Calculated properties

MgCN2 [R-3m] by HSE06 -> atomic volume 10.9 Å^3/atom
rhombohedral VReCl₆ [No. 146] by r2SCAN+U -> atomic volume 24.5 Å^3/atom
orthorhombic U₄B₁₅ [No. 38] by PBE -> magnetic moment 0.00 μ_B/atom
orthorhombic Rb₂KAuO₂ [No. 58] by HSE06 -> calculated energy band gap 3.05 eV
tetragonal sodium hydroxide (NaOH) [No. 91] by PBE -> atomic volume 12.7 Å^3/atom [measured: NaOH (P21/m): volume 10.98 Å³/atom (diffraction)]
La3SiBi2 [C2/m], species: Si by r2SCAN -> energy released on reacting with solid Si 0.63 eV per Si atom, first-step mass gain due to Si uptake 1.1 %
YbAuIn [P-62m] by r2SCAN -> formation energy per atom -0.80 eV/atom
rhombohedral Fr₂Ac₃SbPo₄ [No. 166] by r2SCAN+rVV10 -> ρ 7.40 g/cm³, formation energy with respect to competing phases 3 meV per atom
Sr2ScSbO6 [R-3] by r2SCAN -> ρ 5.58 g/cm³, formation energy with respect to competing phases -93 meV per atom, atomization energy per atom 5.68 eV/atom [measured: Sr2ScSbO6 (tetragonal): density 5.49 g/cm³]
tetragonal BaLaFe₂O₆ [No. 123] by r2SCAN -> atomic volume 12.1 Å^3/atom
CaMgSiO4 [C2/c] by r2SCAN -> calculated energy band gap 5.50 eV
trigonal BeTiN₂ [No. 156] by r2SCAN -> calculated energy band gap 1.47 eV
orthorhombic CsKHfO₃ [No. 63] by r2SCAN -> atomic volume 19.9 Å^3/atom
hexagonal Fe₃Sb₂ [No. 187] by r2SCAN -> ρ 8.07 g/cm³, formation energy with respect to competing phases 186 meV per atom, atomization energy per atom 3.63 eV/atom, DOS(EF) 0.53 per eV per atom
tetragonal Pd₂BeAl [No. 123] by r2SCAN -> atomic volume 12.7 Å^3/atom
cubic TlSrHfTaO₆ [No. 216] by r2SCAN -> high-frequency dielectric constant ε∞ (r2SCAN) 5.13
tetragonal Ba₂HfS₄ [No. 139] by HSE06 -> calculated Eg^dir 1.78 eV
tetragonal HfTi₂O₆ [No. 136] by r2SCAN+rVV10 -> compression modulus 217 GPa
orthorhombic AgAl₃Te₅ [No. 20] by r2SCAN -> formation energy per atom -0.49 eV/atom
triclinic K₂Li₂GeO₄ [No. 2] by r2SCAN -> magnetic moment 0.00 μ_B/atom
tetragonal Eu₂PtN₂ [No. 139] by r2SCAN -> maximum local moment m_max 6.28 μ_B, spontaneous magnetization 1.71 T, absolute DOS spin polarization at EF 98 %, min(E_non-FM) − EFM 21 meV per magnetic atom
Hf4Ni4Be2Si5 [I4/mmm] by the learned potential PET-OMATPES, at its own relaxed structure and not DFT's -> equilibrium volume predicted by a machine-learned interatomic potential 13.36 Å^3/atom, formation energy ΔEf with structures relaxed and evaluated by a machine-learned interatomic potential -0.736 eV/atom, ML-potential decomposition energy (negative if stable, all structures relaxed with the same potential) 43 meV per atom
cubic Tl₂PdCl₆ [No. 225] by an optimally tuned hybrid (PBE-based, with a spin-orbit correction) -> calculated Eg,dir − Eg,fund (OT hybrid functional) 0.00 eV
TaVNi2Sn2 [P63/mmc] by r2SCAN -> maximum local moment m_max 1.91 μ_B, spontaneous magnetization 0.27 T, absolute DOS spin polarization at EF 31 %, min(E_non-FM) − EFM 70 meV per magnetic atom